Calculated properties

rhombohedral Ga₂CS (R3m, #160) (+2% uniaxial strain along [0001]) was studied in PET-OMat-S (machine-learned potential), where its volume equals 17 Å³ per atom.
Within MACE-MPA-0 (machine-learned potential), tetragonal TiCo₂PdSi₈ (P4/mmm, #123) (remark: without LO-TO splitting) is found to have a highest zone-center phonon of 371 cm⁻¹.
orthorhombic HfVSe₄ (Cmmm, #65) was studied in LDA, where its density of states within about 0.2 eV of the Fermi level equals 0.679 states/eV per atom, its spin polarisation near the Fermi level equals 81.68 % and its largest spin moment on one atom equals 1.128 μB.
Within PBE, rhombohedral AgAl (R3̄m, #166) (+0.8% uniaxial strain along [0001]) is found to have a lowest optical phonon at the zone centre (negative if imaginary) of 119.5 cm⁻¹.
cubic nickel monosilicide (F4̄3m, #216) was studied in LDA, where its volume equals 16 Å³ per atom. Experimentally, NiSi (Pnma) has a volume of 12.09 Å³/atom (diffraction).
MoReS3Se (Pm) was studied in rVV10, where its density of states within about 0.2 eV of the Fermi level equals 0.533 states/eV per atom.
Within PBE, Ho3Co3Ga (Cmcm) is found to have a formation energy of -0.4 eV per atom.
Within LDA, rhombohedral MgHgTe₂ (R3m, #160) is found to have a calculated smallest direct gap of 0.258 eV.
A 2D form of Sn₂SeTe₃ was studied in PBEsol, where its mean distance to the nearest neighbour equals 2.762 Å, its height between the outermost atoms equals 4.894 Å, its lattice constant a equals 4.093 Å, its lattice constant b equals 6.827 Å and its mean distance from the Sn site to its 6 nearest neighbours equals 3.150 Å.
orthorhombic CoPtPdNi (Cmmm, #65) (+0.5% uniaxial strain along [001]) was studied in EAM (force field), where its energy relative to the unstrained cell equals 0.159 meV/atom and its uniaxial stress, positive in tension equals 0.796 GPa.
CuAu-ordered Ga₂AsSb (P4̄m2, #115) (+1.5% uniaxial strain along [001]) was studied in PBE, where its calculated band gap equals 0.0 eV. Experiment gives unstrained GaAs0.5Sb0.5 (alloy, F-43m) a band gap of 0.81 eV.
tetragonal Pb₂ZrHfO₆ (P4/mmm, #123) was studied in mBJ (remark: doubtful), where its hole mass (harmonic mean over directions) equals 1.905 m_e.
Within PBE, tetragonal GeHf₂N₄ (I4̄2d, #122) is found to have an elastic Debye temperature of 394.8 K.
tetragonal Ga₄AsPN₂ (P4̄2m, #111) was studied in PBEsol, where its bulk modulus equals 111 GPa.
Within PBEsol, trigonal HfNbAlC (P3̄m1, #164) is found to have a volume of 15 Å³ per atom.
hexagonal boron nitride (P6₃/mmc, #194) (+2% biaxial strain in the (0001) plane) was studied in r2SCAN+rVV10, where its volume equals 9 Å³ per atom. In experiments on unstrained BN (P63/mmc), the volume is 9.04 Å³/atom (diffraction).
Within MACE-MPA-0+D3(BJ) (machine-learned potential), In2CrO6 (P-31m) (-1.5% uniaxial strain along [0001]) is found to have a volume of 12 Å³ per atom.
orthorhombic Ti₃HfCN₃ (Amm2, #38) was studied in PBE, where its volume equals 10 Å³ per atom.
Within HSE06@PBE, ilmenite sodium bismuthate is found to have a calculated band gap of 2.6 eV. Measurements on it find an optical gap of 2.6 eV (at an unstated temperature).
Within r2SCAN+SOC, La4BiSb (Cmmm) is found to have a density of states within about 0.4 eV of the Fermi level of 1.043 states/eV per atom.
Within r2SCAN, Sr4Cr6MoO16 (C2) is found to have a magnetic moment of 0.0 μB per atom.
Within PBEsol, tetragonal BaSrHf₂O₆ (P4/mmm, #123) (+2% biaxial strain in the (100) plane, other dimensions held) is found to have an electron effective mass of 0.47 electron masses.
trigonal Ta₃Nb₃V₂N₈ (P3m1, #156) was studied in r2SCAN, where its density of states within about 0.4 eV of the Fermi level equals 0.105 states/eV per atom.
Within vdW-DF-cx, Pb5S3Te2 (R-3m) is found to have a volume of 29 Å³ per atom.